Computed values

Q: What does vdW-DF2 give for B2 MgAg (Pm-3m)?
A: The G (polycrystalline average) is 21.5 GPa, the isotropic modulus of elasticity E is 56.9 GPa, the Poisson's ratio (polycrystalline average) is 0.323, the elastic tensor component C11 is 68.4 GPa, the elastic tensor component C12 is 46.0 GPa and the elastic tensor component C13 is 46.0 GPa.
Experiment gives it a C11 of 85 GPa and a C12 of 57.65 GPa (beta', single crystal, 200 K).

Task: estimate the HSE06+D3 result for wurtzite aluminium nitride (P63mc).
Answer: G (polycrystalline average) 132 GPa, isotropic modulus of elasticity E 330 GPa, Poisson's ratio (polycrystalline average) 0.252, elastic tensor component C11 418 GPa, elastic tensor component C12 151 GPa and elastic tensor component C13 119 GPa
Experimentally, AlN (P63mc) has a shear modulus of 131 GPa, a Young's modulus of 350 GPa (typical value), a Poisson's ratio of 0.237 (isotropic average of measured elastic constants), a C11 of 410 GPa, a C12 of 149 GPa (wurtzite, 298 K) and a C13 of 98.9 GPa (single crystal, ultrasonic pulse-echo).

Task: estimate the LDA result for L12 Zr3Al.
Answer: G (polycrystalline average) 60.1 GPa, isotropic modulus of elasticity E 153 GPa, Poisson's ratio (polycrystalline average) 0.273, elastic tensor component C11 164 GPa, elastic tensor component C12 87.1 GPa and elastic tensor component C13 87.1 GPa
When it is measured, the Young's modulus is 135 GPa (L1_2).

Task: estimate the LDA result for Si2ON2 (Cmc21).
Answer: G (polycrystalline average) 94.3 GPa, isotropic modulus of elasticity E 227 GPa, Poisson's ratio (polycrystalline average) 0.205, elastic tensor component C11 305 GPa, elastic tensor component C12 76.1 GPa and elastic tensor component C13 49.5 GPa
In the lab, it shows a shear modulus of 92 GPa (ceramic, hot-pressed), a Young's modulus of 222 GPa (ceramic, hot pressed with 5 wt% MgO, 99% dense) and a Poisson's ratio of 0.2 (ceramic, extrapolated to zero porosity, MgO additive, ultrasonic phase comparison).

Task: estimate the r2SCAN+rVV10 result for cubic barium metatitanate (Pm-3m).
Answer: G (polycrystalline average) 122 GPa, isotropic modulus of elasticity E 301 GPa, Poisson's ratio (polycrystalline average) 0.230, elastic tensor component C11 327 GPa, elastic tensor component C12 116 GPa and elastic tensor component C13 116 GPa
Experiment gives it a Young's modulus of 120 GPa (cubic, ceramic, above Tc), a C11 of 214 GPa (cubic) and a C12 of 140 GPa (cubic). Experiment gives BaTiO3 (P4mm) a shear modulus of 37 GPa (298 K) and a Poisson's ratio of 0.3 (ceramic, poled, 5.55 g/cm3).

Task: estimate the revPBE+D3 result for AlB2-type VB2 (P6/mmm).
Answer: G (polycrystalline average) 277 GPa, isotropic modulus of elasticity E 641 GPa, Poisson's ratio (polycrystalline average) 0.155, elastic tensor component C11 749 GPa, elastic tensor component C12 121 GPa and elastic tensor component C13 136 GPa
Measurements on it find a Young's modulus of 510 GPa.

Task: estimate the vdW-DF-cx result for CuH (P63mc).
Answer: G (polycrystalline average) 33.7 GPa, isotropic modulus of elasticity E 92.3 GPa, Poisson's ratio (polycrystalline average) 0.371, elastic tensor component C11 165 GPa, elastic tensor component C12 100 GPa and elastic tensor component C13 95.9 GPa

Task: estimate the RPBE result for rock salt calcium monoselenide (Fm-3m).
Answer: G (polycrystalline average) 29.8 GPa, isotropic modulus of elasticity E 72.7 GPa, Poisson's ratio (polycrystalline average) 0.220, elastic tensor component C11 91.3 GPa, elastic tensor component C12 19.3 GPa and elastic tensor component C13 19.3 GPa

Q: What does vdW-DF2 give for tetragonal CsPb2Br5?
A: The G (polycrystalline average) is 7.86 GPa, the isotropic modulus of elasticity E is 20.1 GPa, the Poisson's ratio (polycrystalline average) is 0.278, the elastic tensor component C11 is 28.0 GPa, the elastic tensor component C12 is 19.6 GPa and the elastic tensor component C13 is 8.1 GPa.

Q: What does vdW-DF3-opt2 give for GdVO4 (I41/amd)?
A: The G (polycrystalline average) is 46.2 GPa, the isotropic modulus of elasticity E is 124 GPa, the Poisson's ratio (polycrystalline average) is 0.340, the elastic tensor component C11 is 235 GPa, the elastic tensor component C12 is 44.7 GPa and the elastic tensor component C13 is 81.5 GPa.

Task: estimate the B3LYP result for B2 LaAg.
Answer: G (polycrystalline average) 19.4 GPa, isotropic modulus of elasticity E 51.6 GPa, Poisson's ratio (polycrystalline average) 0.326, elastic tensor component C11 72.8 GPa, elastic tensor component C12 37.8 GPa and elastic tensor component C13 37.8 GPa
Experiment gives it a C11 of 60.3 GPa (270 K, elastic constant measurement) and a C12 of 43.2 GPa (270 K, elastic constant measurement).

Task: estimate the r2SCAN result for Nb4AlC3 MAX phase.
Answer: G (polycrystalline average) 154 GPa, isotropic modulus of elasticity E 376 GPa, Poisson's ratio (polycrystalline average) 0.223, elastic tensor component C11 442 GPa, elastic tensor component C12 129 GPa and elastic tensor component C13 135 GPa
In experiments on Nb4AlC3 (P63/mmc), the shear modulus is 127 GPa (413 MAX phase), the Young's modulus is 306 GPa and the Poisson's ratio is 0.2 (413 MAX phase).

Q: What does HSEsol give for alpha-diarsenic tritelluride?
A: The G (polycrystalline average) is 20.4 GPa, the isotropic modulus of elasticity E is 49.1 GPa, the Poisson's ratio (polycrystalline average) is 0.204, the elastic tensor component C11 is 39.4 GPa, the elastic tensor component C12 is 8.4 GPa and the elastic tensor component C13 is 8.7 GPa.

Q: What does r2SCAN give for rhombohedral BiFeO3 (R3c)?
A: The G (polycrystalline average) is 36.7 GPa, the isotropic modulus of elasticity E is 99.1 GPa, the Poisson's ratio (polycrystalline average) is 0.349, the elastic tensor component C11 is 223 GPa, the elastic tensor component C12 is 120 GPa and the elastic tensor component C13 is 47.4 GPa.
In experiments on it, the C11 is 215 GPa (by acoustic pump-probe spectroscopy, on a single crystal).

Q: What does LDA give for TmZn (Pm-3m)?
A: The G (polycrystalline average) is 34.8 GPa, the isotropic modulus of elasticity E is 90.8 GPa, the Poisson's ratio (polycrystalline average) is 0.306, the elastic tensor component C11 is 105 GPa, the elastic tensor component C12 is 64.6 GPa and the elastic tensor component C13 is 64.6 GPa.
In the lab, it shows a shear modulus of 38.1 GPa (single crystal, 300 K, Hill average of measured single-crystal elastic constants), a Young's modulus of 97 GPa (single crystal, 300 K, Hill average of measured single-crystal elastic constants), a Poisson's ratio of 0.27 (single crystal, 300 K, Hill average of measured single-crystal elastic constants), a C11 of 103.03 GPa (300 K) and a C12 of 55.23 GPa (300 K).

Task: estimate the vdW-DF3-opt2 result for 2H-stannic sulfide.
Answer: G (polycrystalline average) 22.5 GPa, isotropic modulus of elasticity E 55.8 GPa, Poisson's ratio (polycrystalline average) 0.239, elastic tensor component C11 122 GPa, elastic tensor component C12 32.5 GPa and elastic tensor component C13 14.7 GPa

Q: What does r2SCAN give for MnV2O4 (Fd-3m)?
A: The G (polycrystalline average) is 47.1 GPa, the isotropic modulus of elasticity E is 130 GPa, the Poisson's ratio (polycrystalline average) is 0.378, the elastic tensor component C11 is 215 GPa, the elastic tensor component C12 is 158 GPa and the elastic tensor component C13 is 158 GPa.

Task: estimate the revPBE+D3 result for half-Heusler zirconium nickel stannide.
Answer: G (polycrystalline average) 81.8 GPa, isotropic modulus of elasticity E 204 GPa, Poisson's ratio (polycrystalline average) 0.247, elastic tensor component C11 261 GPa, elastic tensor component C12 70.7 GPa and elastic tensor component C13 70.7 GPa
In experiments on it, the shear modulus is 85 GPa (half-Heusler, isotropic polycrystal, printed as c44, RUS), the Young's modulus is 187.7 GPa (half-Heusler, polycrystal, RUS) and the Poisson's ratio is 0.249 (half-Heusler, polycrystal, hot-pressed).

Task: estimate the MS2 result for rock salt potassium bromide (Fm-3m).
Answer: G (polycrystalline average) 8.53 GPa, isotropic modulus of elasticity E 21.7 GPa, Poisson's ratio (polycrystalline average) 0.271, elastic tensor component C11 37.6 GPa, elastic tensor component C12 4.9 GPa and elastic tensor component C13 4.9 GPa
When it is measured, the shear modulus is 7.85 GPa, the Young's modulus is 26.9 GPa (cubic, single crystal), the Poisson's ratio is 0.283 (NaCl structure, polycrystal, 298 K, Voigt-Reuss-Hill average of single-crystal constants, from single-crystal elastic constants), the C11 is 34.5 GPa (293 K) and the C12 is 5.8 GPa (cubic, single crystal, 298 K).

Q: What does rVV10 give for monoclinic B4C (tetraboron carbide) (Cm)?
A: The G (polycrystalline average) is 203 GPa, the isotropic modulus of elasticity E is 474 GPa and the Poisson's ratio (polycrystalline average) is 0.165.
Measurements on B4C (B4C type, R-3m) find a Poisson's ratio of 0.207. Measurements on B4C (R-3m) find a shear modulus of 200 GPa (ceramic, average over several tests, plate impact tests) and a Young's modulus of 448 GPa (293 K).

Task: estimate the r2SCANh result for alpha-aluminum(III) oxide (R-3c).
Answer: G (polycrystalline average) 169 GPa, isotropic modulus of elasticity E 418 GPa, Poisson's ratio (polycrystalline average) 0.235, elastic tensor component C11 513 GPa, elastic tensor component C12 168 GPa and elastic tensor component C13 123 GPa
Measurements on it find a shear modulus of 163 GPa (ceramic, pore-free), a Young's modulus of 390 GPa (α, ceramic), a Poisson's ratio of 0.25 (ruby), a C11 of 496.5 GPa (corundum), a C12 of 162.7 GPa (sapphire, single crystal) and a C13 of 114 GPa (sapphire, single crystal).

Q: What does r2SCAN+rVV10 give for uvarovite garnet Ca3Cr2Si3O12?
A: The G (polycrystalline average) is 96.8 GPa, the isotropic modulus of elasticity E is 243 GPa, the Poisson's ratio (polycrystalline average) is 0.256, the elastic tensor component C11 is 318 GPa, the elastic tensor component C12 is 90.2 GPa and the elastic tensor component C13 is 90.2 GPa.
In the lab, it shows a shear modulus of 92 GPa (uvarovite, garnet, single crystal, 298 K), a C11 of 304 GPa (uvarovite, garnet, single crystal, 298 K) and a C12 of 91 GPa (uvarovite, garnet, single crystal, 298 K).

Q: What does r2SCAN+U give for alpha-iron(II) orthosilicate?
A: The G (polycrystalline average) is 45.7 GPa, the isotropic modulus of elasticity E is 124 GPa, the Poisson's ratio (polycrystalline average) is 0.351, the elastic tensor component C11 is 170 GPa, the elastic tensor component C12 is 96.4 GPa and the elastic tensor component C13 is 96.3 GPa.
In the lab, it shows a shear modulus of 50.7 GPa (fayalite (olivine), single crystal, 298 K, isotropic average), a Young's modulus of 141 GPa (296 K, from the bulk modulus and Poisson's ratio measured by Chung) and a Poisson's ratio of 0.336 (olivine, single crystal, 298 K, Hill average of single-crystal constants, resonance).

Q: What does r2SCAN+D3 give for RbTi2(PO4)3 (R-3c)?
A: The G (polycrystalline average) is 62.1 GPa, the isotropic modulus of elasticity E is 160 GPa, the Poisson's ratio (polycrystalline average) is 0.291, the elastic tensor component C11 is 178 GPa, the elastic tensor component C12 is 73.0 GPa and the elastic tensor component C13 is 111 GPa.